Simulation summary

GGA-PBEsol predicts that rock-salt ScSb (pressure: 3 GPa) has an electron-phonon coupling constant λ of 0.116 and an electrons' mean free path at 300 K of 26.65 nm. GGA-PBE predicts that B1 NbC has a density of states within about 0.4 eV of the Fermi level of 0.355 states/eV per atom. GGA-PBE gives Al2NP (R3m) a volume of 15.4 Å³ per atom. GGA-PBE gives Ag (Fm-3m) (at 15 GPa) a calculated band gap of 0.00 eV. Experimentally, Ag (Fm-3m) at ambient pressure has a band gap of 0 eV (a metal, no gap). DFT-LDA predicts that Zn2Pb (Fm-3m) (remark: without LO-TO splitting) has a highest zone-center phonon frequency of 125 cm⁻¹. DFT-LDA gives tetragonal ZrO2 (uniaxial strain ∥ [110]: +3%, transverse dimensions constant) (remark: doubtful) a hole mass (harmonic mean over directions) of 1.341 m_e. GGA-PBE gives Al3Ag (P4/mmm) a volume of 16.8 Å³ per atom. PET-OMAD-S (machine-learned potential) gives CsCl-type TaW a shear modulus (Hill average) of 59.06 GPa, a Young's modulus (Hill average) of 163.3 GPa, a highest zone-centre vibration of the computed cell of 200.5 cm⁻¹, an energy of mixing from W and Ta in the Im-3m structure of -74.39 meV/atom, a Poisson's ratio (Hill average) of 0.383 and a longitudinal speed of sound in a polycrystal of 4.120 km/s. GGA-PBEsol gives AlB2-type TaB2 (P6/mmm) (at 8 GPa) a resistivity from phonons at 300 K (in the basal plane) of 8.244 μΩ cm and an electrons' mean free path at 300 K of 7.532 nm. In the lab, TaB2 (P6/mmm) at ambient pressure shows a resistivity of 14 μΩ cm. GGA-PBEsol predicts that AlSb (F-43m) (+1.5% uniaxial strain along [111]) has a Poisson's ratio (Hill average) of 0.263, a longitudinal speed of sound in a polycrystal of 4.641 km/s, a transverse speed of sound in a polycrystal of 2.632 km/s and an elastic Debye temperature of 282.3 K. As measured, unstrained AlSb (F-43m) has a Poisson's ratio of 0.268 (isotropic average of measured elastic constants), a longitudinal speed of sound of 4.91 km/s, a transverse speed of sound of 2.84 km/s and a Debye temperature of 292 K. GW (G₀W₀@PBE) gives antifluorite K2S a calculated band gap of 4.09 eV. r²SCAN predicts that rhombohedral NaN3 has a calculated smallest direct gap of 4.872 eV. GGA-PBEsol gives C (Fd-3m) (remark: without LO-TO splitting) a highest zone-center phonon frequency of 1306 cm⁻¹. Experimentally, it has a highest zone-centre phonon of 1332.3 cm⁻¹ (diamond, triply degenerate, only first-order mode, Raman). GGA-PBEsol gives InGa2AlP4 (P-42m, no. 111) a shear modulus (Hill average) of 44.21 GPa, a Young's modulus (Hill average) of 112.0 GPa, an elastic constant C11 of 118.4 GPa, an elastic constant C12 of 59.28 GPa and an elastic constant C13 of 59.76 GPa. r²SCAN predicts that ZrVSi2 (P4/mmm, no. 123) has a lowest optical phonon at the zone centre (negative if imaginary) of 113.1 cm⁻¹, a resistivity from phonons at 300 K (in the basal plane) of 112.5 μΩ cm, a resistivity from phonons at 300 K (along c) of 78.23 μΩ cm, an electron-phonon coupling constant λ of 1.347 and an electrons' mean free path at 300 K of 1.797 nm. GGA-PBEsol gives zinc-blende GaP (F-43m) a bulk modulus of 85 GPa. As measured, it has a bulk modulus of 88.7 GPa. GGA-PBEsol gives 2H-LiNbS2 (P63/mmc) (at 6 GPa) a change in volume of -5.861 %. GGA-PBEsol predicts that half-Heusler TaRuSb has a calculated band gap of 0.61 eV. PET-OMAD-S (machine-learned potential) predicts that WSTe (F-43m, no. 216) has a volume of 21.8 Å³ per atom. PET-OMAD-S (machine-learned potential) predicts that BaHI (P4/nmm, no. 129) (remark: without LO-TO splitting) has a highest zone-center phonon frequency of 785 cm⁻¹. GGA-PBE predicts that 3C-SiC (F-43m, no. 216) (pressure: 10 GPa) (remark: without LO-TO splitting) has a highest zone-center phonon frequency of 830 cm⁻¹. Measurements on SiC (3C (zinc blende), F-43m) at ambient pressure find a highest zone-centre phonon of 797.5 cm⁻¹ (292 K, FTIR reflectance). r²SCAN predicts that TiTaNb2 (Fm-3m, no. 225) has a density of 9.697 g/cm³, a mean distance to the nearest neighbour of 2.846 Å, a lattice constant a of 6.573 Å and a mean distance from the Nb site to its 8 nearest neighbours of 2.846 Å. GGA-PBEsol predicts that TiN (uniaxially strained by -3.6% along [110]) has a lowest optical phonon at the zone centre (negative if imaginary) of 520.0 cm⁻¹, an electron-phonon coupling constant λ of 0.650 and an electrons' mean free path at 300 K of 4.677 nm. GGA-PBEsol gives Pd2AgSn (P-6m2, no. 187) (cell parameters taken from Au2AgSn) a resistivity from phonons at 300 K (in the basal plane) of 10.25 μΩ cm, a resistivity from phonons at 300 K (along c) of 17.03 μΩ cm, an electron-phonon coupling constant λ of 0.289 and an electrons' mean free path at 300 K of 12.60 nm.